rhenium molybdenum oxide (Re3MoO12) in P4/mmm
functional: PET-MAD-S 1.6 (machine-learned potential)
min. optical phonon freq. at Γ (imag. as negative): -71.89 1/cm

Y2InGaO6 in R3, at 12 GPa
functional: r2SCAN meta-GGA
cell length a: 5.438 angstrom
c: 14.09 angstrom
density ρ: 6.329 g cm⁻³
mean nearest-neighbour (NN) spacing: 2.032 angstrom
minimum first-shell distance around O: 1.960 angstrom
longest O bond length in the first coordination shell: 2.361 angstrom

α-NaAlO2 in R-3m
functional: DFT-LDA
remark: doubtful
reciprocal of the direction-averaged inverse hole effective mass: 2.204 m_0

h-BN in P63/mmc, +1% uniaxial strain along [1-100]
functional: GFN1-xTB (tight binding)
mean atomic volume: 9 Å³ per atom
lab value: unstrained BN (P63/mmc): volume 9.04 Å³/atom (diffraction)

TaO2F in P4/mmm, uniaxial strain ε = -1.2% along [001]
functional: DFT (PBE)
min. optical phonon freq. at Γ (imag. as negative): -137.5 1/cm

zirconium titanium molybdenum nitride (ZrTi2MoN4) in R3m, applied [0001]–[1-100] shear of +1.12%
functional: DFT (PBE)
mean nearest-neighbour (NN) spacing: 2.153 angstrom
minimum first-shell distance around Zr: 2.237 angstrom
longest Zr bond length in the first coordination shell: 2.262 angstrom

gallium iron oxide (GaFeO3) in R-3
functional: DFT (PBE)
mean atomic volume: 10 Å³ per atom

TaNb2Ru9 intermetallic in Cmmm, +0.8% isotropic strain within the (100) plane
functional: r2SCAN meta-GGA
cell length a: 5.448 angstrom
cell parameter along the b axis: 16.57 angstrom
c: 3.908 angstrom
density ρ: 12.01 g cm⁻³
mean nearest-neighbour (NN) spacing: 2.722 angstrom
minimum first-shell distance around Nb: 2.724 angstrom

NbV intermetallic in Cmmm
functional: DFT (PBE)
mean atomic volume: 16 Å³ per atom

silver lead oxide (Ag2PbO2) in C2/c
functional: revPBE
enthalpy of formation: -0.5 eV per atom

Bi2IBr in Cm
functional: PET-MAD-S 1.6+D3(BJ) (machine-learned potential)
enthalpy of formation: -0.6 eV per atom

Cu2ZnSnS4 in I-42m, +1.6% uniaxial strain along [001]
functional: revPBE+D3(BJ)
mean atomic volume: 19 Å³ per atom
lab value: unstrained Cu2ZnSnS4 (I-4): volume 20.02 Å³/atom (293 K, diffraction)

t-ZrO2, +3.6% isotropic strain within the (001) plane
functional: DFT (PBEsol)
lattice strain Δd/d_0 of the (001) planes: -1.215 %

cesium lead fluoride (Cs2PbF6) in Fm-3m
functional: HSE06@PBE
calculated E_g (direct): 5.798 eV

MnFe in Pm-3m
functional: DFT (PBE)
mean atomic volume: 11 Å³ per atom

gallium aluminum nitride (GaAlN2) in P3m1, +2% isotropic strain within the (0001) plane
functional: DFT (PBEsol)
lattice strain Δd/d_0 of the (0001) planes: -1.037 %

lithium iron niobium oxide (Li3Fe3NbO8) in R-3m, uniaxial strain ε = -0.75% along [0001]
functional: PET-OMat-S (machine-learned potential)
strain energy per atom: 0.215 meV atom⁻¹
stress along the uniaxial loading direction (positive for tension): -0.887 GPa

Fe14CoNi intermetallic in Cmmm
functional: MACE-MPA-0 (machine-learned potential)
G_VRH: 93.33 GPa
Young's modulus E in the Hill approximation: 242.3 GPa

Li2HCl in R-3m, uniaxial strain ε = +1% along [1-100]
functional: rev-vdW-DF2
mean atomic volume: 13 Å³ per atom

ilmenite-type ZnSnO3 in R-3, +1% isotropic strain within the (0001) plane
functional: GLLB-SC
effective mass of electrons: 0.24 m_0

Cs2FCl in P4/mbm
functional: vdW-DF-C09
reciprocal of the direction-averaged inverse hole effective mass: 1.216 m_0
G_VRH: 12.17 GPa
Young's modulus E in the Hill approximation: 31.16 GPa
elastic modulus C11: 41.58 GPa
elastic modulus C12: 13.55 GPa

GeSiN2O in Cc
functional: DFT (PBEsol)
remark: doubtful
reciprocal of the direction-averaged inverse hole effective mass: 5.083 m_0

wurtzite ZnTe in P63mc, at 2 GPa
functional: DFT-LDA
mean atomic volume: 26 Å³ per atom
lab value: ZnTe (P63mc) at ambient pressure: volume 27.59 Å³/atom (diffraction)

Hg2Zn2SeSTe2 in P3m1, uniaxial strain ε = -1.5% along [0001]
functional: Stillinger-Weber (force field)
strain energy per atom: 1.354 meV atom⁻¹
stress along the uniaxial loading direction (positive for tension): -1.045 GPa

iron chromium oxide (Fe2CrO4) in C2/c, with the lattice vectors of Mn2CrO4
functional: r2SCAN meta-GGA
calculated band gap: 0.0 eV

Nb4MnC2S4 in P2/m, uniaxial strain ε = +3% along [100]
functional: WC
net magnetization: 0.2 μ_B/atom

BaPt5 intermetallic in P6/mmm
functional: CHGNet 0.3.0 (machine-learned potential)
mean atomic volume: 20 Å³ per atom

titanium bromide (TiBr3), atomically thin sheet, isotropic in-plane strain of -1.5%
functional: DFT (PBEsol)
work function: 4.9 eV

Al8Te4Se3S in P3m1, -1.2% isotropic strain within the (0001) plane
functional: HSE06@PBE
calculated band gap: 1.6 eV

BaGeF6 in R-3m, +2.4% biaxial strain in the (0001) plane
functional: TPSS
mean atomic volume: 15 Å³ per atom
lab value: unstrained BaGeF6 (R-3m): volume 13.63 Å³/atom (diffraction)

indium gallium aluminum arsenide (InGa2AlAs4) in R3m, -3% strain along the [0001] axis, no transverse cell relaxation
functional: DFT (PBE)
remark: doubtful: the gap is so narrow that the bands may be inverted
effective mass of electrons: 0.03 m_0

calcium mercury arsenide (CaHg2As2) in I4/mmm
functional: PET-OMat-S (machine-learned potential)
mean atomic volume: 28 Å³ per atom